At the TPSS level, AlGa2InO6 (Cm) (remark: doubtful: it includes the strain energy of another functional's geometry) shows a formation energy of -2.00 eV per atom. According to r2SCAN, ZrTaSe2 (P-6m2) has a density of states within about 0.2 eV of the Fermi level of 1.021 states/eV per atom and a mean Fermi velocity of 2.556 10⁵ m/s. At the PBE level, β-BeO ((001) plane strained biaxially by -1%) shows a lowest optical phonon at the zone centre (negative if imaginary) of 182.4 cm⁻¹ and a mean electronic relative permittivity of 3.019. In the lab, unstrained BeO (P63mc) shows an electronic permittivity of 2.95 (square of refractive index). According to PET-MAD-S 1.6 (machine-learned potential), In4PSb3 (P-4m2) (lattice parameters set to In4AsSb3 values) has an elastic constant C44 of 29.84 GPa, a Poisson's ratio (Hill average) of 0.275, a longitudinal speed of sound in a polycrystal of 3.699 km/s, a transverse speed of sound in a polycrystal of 2.061 km/s and an elastic Debye temperature of 212.6 K. According to HSE06@PBE, Mo4S5Se3 (P3m1) has a theoretical smallest direct gap of 1.202 eV. According to PBE, zinc blende InP (-4.5% (001) biaxial strain, out-of-plane dimension fixed) has a theoretical band gap of 0.84 eV. As measured, unstrained InP (F-43m) has a band gap of 1.41 eV (direct). At the HSE06 level, Sr2TiSnO6 (P4/mmm) shows a theoretical smallest direct gap of 4.432 eV. At the LDA level, CuPt-type GaInP2 ((0001) plane strained biaxially by -1.5%) shows an electron effective mass of 0.09 electron masses. As measured, GaInP2 (partially ordered, R3m) has an electron mass of 0.08 m_e (film, from linear shift of interface free-electron to acceptor line in GaAs/GaInP2 heterostructure, magneto-photoluminescence). According to AM05, LiInSeTe (I212121) (-0.75% biaxial strain in the (001) plane) has an electron effective mass of 0.21 electron masses. At the PET-OMat-S (machine-learned potential) level, Ta2WHfSi4 (Pm) shows a formation energy of -0.41 eV per atom. At the PBEsol level, B4 ZnO (at p = 8 GPa) (remark: without LO-TO splitting) shows a highest zone-center phonon of 569 cm⁻¹. In the lab, ZnO (P63mc) at ambient pressure shows a highest zone-centre phonon of 551.7 cm⁻¹ (single crystal, 10 K, inelastic neutron scattering). According to Stillinger-Weber (force field), hexagonal ZnSe has an elastic constant C44 of 25.08 GPa. According to PET-OMat-S (machine-learned potential), AlW2Ti2C3 (P3m1) has a volume of 12.1 Å³ per atom. According to LDA, CoIrRuTa (Pmmm) has a density of states within about 0.2 eV of the Fermi level of 0.848 states/eV per atom and a mean Fermi velocity of 4.010 10⁵ m/s. According to PBE, Sn2AsI (R-3m) (at p = 6 GPa) has a density of states within about 0.2 eV of the Fermi level of 0.162 states/eV per atom and a mean Fermi velocity of 6.230 10⁵ m/s. According to SevenNet-l3i5 (machine-learned potential), AgCuBr2 (R3m) has a formation energy of -0.36 eV per atom.